monoclinic PbCs2Se3 (C2/m), at p = 1.5 GPa by DFT-PBEsol → volume 34.9 Å³ per atom
monoclinic ordered Sn0.5Ge0.4Si0.1 (Cm), +1% strain applied along the [010] axis by GFN1-xTB (tight binding) → volume 28.0 Å³ per atom
tetragonal cadmium diphosphide (I4_122) by DFT-PBEsol → volume 21.7 Å³ per atom; vs lab value: CdP2 (Pna21): volume 23.07 Å³/atom (diffraction)
AlGaP2 (P3m1), -1% biaxial strain in the (0001) plane by GFN1-xTB (tight binding) → volume 21.6 Å³ per atom
bct tin (I4/mmm), (110)-plane biaxial strain: -2.4% by DFT-r2SCAN → volume 27.0 Å³ per atom; vs lab value: unstrained Sn (I4/mmm): volume 29.51 Å³/atom (diffraction)
hexagonal MoNbS4 (P-6m2), +0.5% strain applied along the [1-100] axis by GFN1-xTB (tight binding) → volume 17.1 Å³ per atom
orthorhombic ordered LaNiGa1.5Al0.5 (Amm2), (010)-plane biaxial strain: -3% by DFT-PBE → volume 19.5 Å³ per atom
Sc2BN3 (P63mc) by PET-OMat-S (machine-learned potential) → volume 12.0 Å³ per atom
rhombohedral InSbNi2O6 (R3), (0001)-plane biaxial strain: -2% by PET-OMat-S+D3(BJ) (machine-learned potential) → volume 11.0 Å³ per atom
tetragonal AlBiTi2O6 (P4/mmm), at p = 7.5 GPa by MACE-MPA-0 (machine-learned potential) → volume 11.8 Å³ per atom
hawleyite (cadmium sulfide) by DFT-PBE → volume 25.9 Å³ per atom; vs lab value: volume 24.81 Å³/atom (diffraction)
rhombohedral Cd3BeS3Se (R3m) by PET-OMAD-S (machine-learned potential) → volume 22.8 Å³ per atom
Cu7Ni (Fm-3m), -1.6% biaxial strain in the (001) plane by EAM (force field) → volume 11.6 Å³ per atom
rhombohedral TlMgCa6 (R-3m) by SevenNet-l3i5 (machine-learned potential) → volume 34.6 Å³ per atom
orthorhombic InAgSeS (I2_12_12_1) by PET-OMat-S+D3(BJ) (machine-learned potential) → volume 25.9 Å³ per atom
infinite-layer CuCaO2 by DFT-PBEsol → volume 11.5 Å³ per atom
orthorhombic MoTiSi4 (F222), +4.5% strain applied along the [001] axis by DFT-PBE → volume 14.1 Å³ per atom
hexagonal ScY (P-6m2) by DFT-PBEsol → volume 27.3 Å³ per atom
hexagonal SnCu2Au (P-6m2) by DFT-r2SCAN → volume 17.6 Å³ per atom
tetragonal TaRuSr2O6 (P4/mmm), (001)-plane biaxial strain: +0.8% by DFT-PBEsol → volume 12.7 Å³ per atom
monoclinic ordered AlTe0.375Se0.375S0.25 (Pm) by PBE+D3(BJ) → volume 25.9 Å³ per atom
tetragonal WNbO5 (I4mm) by DFT-r2SCAN → volume 18.4 Å³ per atom
monoclinic ScGa2BN4 (Cm) by DFT (LDA) → volume 10.3 Å³ per atom
rhombohedral AuNaC2N2 (R-3) by MACE-MPA-0 (machine-learned potential) → volume 18.5 Å³ per atom
Al5BN6 (R3), +0.5% biaxial strain in the (0001) plane by PET-OMAD-S (machine-learned potential) → volume 9.7 Å³ per atom
rock-salt SnSe (Fm-3m) by PET-OMAD-S (machine-learned potential) → volume 26.3 Å³ per atom; vs lab value: volume 27.27 Å³/atom (diffraction)
trigonal ordered Sn0.0625Ge0.5625Si0.375 (P3m1), (0001)-plane biaxial strain: +1.2% by CHGNet 0.3.0 (machine-learned potential) → volume 23.3 Å³ per atom
tetragonal AlRuLa2O6 (P4/mmm), at p = 6 GPa by PET-OMAD-S (machine-learned potential) → volume 11.3 Å³ per atom
BaSrTi2O6 (P4mm), -1.2% uniaxial strain along [100] by RPBE → volume 13.3 Å³ per atom
tetragonal Sn3SrBa2O9 (P4/mmm), (001)-plane biaxial strain: -3% by PET-MAD-S 1.6+D3(BJ) (machine-learned potential) → volume 13.2 Å³ per atom
GeSi2 (Cm), -1% uniaxial strain along [010] by GFN1-xTB (tight binding) → volume 22.6 Å³ per atom
C15 Zn2Mg (Fd-3m) by DFT-PBE → volume 16.7 Å³ per atom; vs lab value: Zn2Mg (P63/mmc): volume 16.23 Å³/atom (diffraction)